Simulation summary

We ran DFT-PBE on ZnBe3Se4 (space group P3m1) and found that its calculated bandgap energy is 2.55 eV.
We ran DFT-PBEsol on CoW2B2 (space group Immm) (at p = 4 GPa) and found that its lattice parameter a is 3.153 Å, its lattice constant b is 4.512 Å, its lattice constant c is 7.023 Å, its ρ is 14.90 g cm⁻³, its average nearest-neighbor distance is 2.086 Å and its minimum first-shell coordination distance d_min of W is 2.316 Å. As measured, CoW2B2 (Immm) has a = 3.177 Å (quoted experimental cell, on the paper's own axes).
When NiFeB2 (space group Amm2) (-2% uniaxial strain parallel to [010]) is calculated with DFT-PBEsol, the total magnetic moment per atom is 0.18 μB/atom.
We ran PW91 on ZnMgO2 (space group Pmn21) and found that its calculated bandgap energy is 1.80 eV. As measured, Mg0.5Zn0.5O (alloy) has a band gap of 4.5 eV (film).
When fluorite-type CoSi2 (space group Fm-3m) (-1% biaxial strain in the (111) plane) is calculated with SevenNet-l3i5 (machine-learned potential) (remark: without LO-TO splitting), the maximum zone-center phonon frequency (no LO-TO splitting) is 308 cm⁻¹.
When a 2D sheet of HfSTe (+1% in-plane biaxial strain) is calculated with DFT-PBE (remark: doubtful: the gap is so narrow that the bands may be crossed or inverted), the calculated minimum direct band gap is 0.657 eV.
We ran DFT (r2SCAN) on NbNO5 (space group P4/nmm) and found that its hole effective mass mh* harmonically averaged over directions is 2.100 m_0.
We ran DFT-PBE on Au and found that its ρ is 18.22 g cm⁻³, its average nearest-neighbor distance is 2.939 Å, its lattice parameter a is 4.157 Å and its avg. NN distance at the Au site (12 neighbors) is 2.939 Å. Experiment gives it a density of 19.3 g/cm³ (native gold) and a = 4.079 Å (fcc, 298 K, X-ray diffraction).
When cubic perovskite AgTaO3 is calculated with LAK (remark: doubtful: it includes the strain energy of another functional's geometry), the formation energy from the elements is 0.38 eV atom⁻¹.
We ran PET-OMAD-S (machine-learned potential) on a 2D sheet of VRe2S4Se2 (+4% in-plane biaxial strain) and found that its total energy per atom referenced to zero strain is 30.82 meV per atom and its average in-plane stress (tensile positive) is 4.032 N/m.
When MgHf2O5 (space group Cmcm) (-0.8% uniaxial strain along [010]) is calculated with DFT (r2SCAN), the longest Hf–X distance (X = first-shell neighbor) is 2.227 Å and the strain averaged over the two transverse directions is 0.241 %.
We ran DFT-PBEsol on NiPtScSi2 (space group I4mm) (lattice parameters set to LaPtNiSi2 values) and found that its average nearest-neighbor distance is 2.514 Å and its avg. NN distance at the Sc site (18 neighbors) is 3.262 Å.